At the rVV10 level, copper substituting for silver in AgS2 (space group #69) (1/10 substitution) shows a substitution energy E_sub of -0.17 eV.
According to DFT-LDA, AlCo2Ti2(100) (space group #127) (film thickness 6.8 Å) has a density of states within about 0.2 eV of the Fermi energy of 1.075 states/eV per atom.
According to DFT (PBEsol), MnB4 (space group #58) has a bulk elastic modulus of 287 GPa. Measurements on MnB4 (monoclinic, Peierls-distorted, P21/c) find a bulk modulus of 254 GPa (synchrotron powder X-ray diffraction in diamond anvil cell).
At the HISS level, Sn substituting for Au in AuPO4 (space group C2/c) (1 in 6) shows a calculated width of the largest electronic gap close to EF of 3.254 eV, a calculated HOMO-LUMO energy gap ΔEHL of 3.254 eV, a total magnetic moment per cell of 1 Bohr magnetons and a maximum local spin moment of 0.584 Bohr magnetons.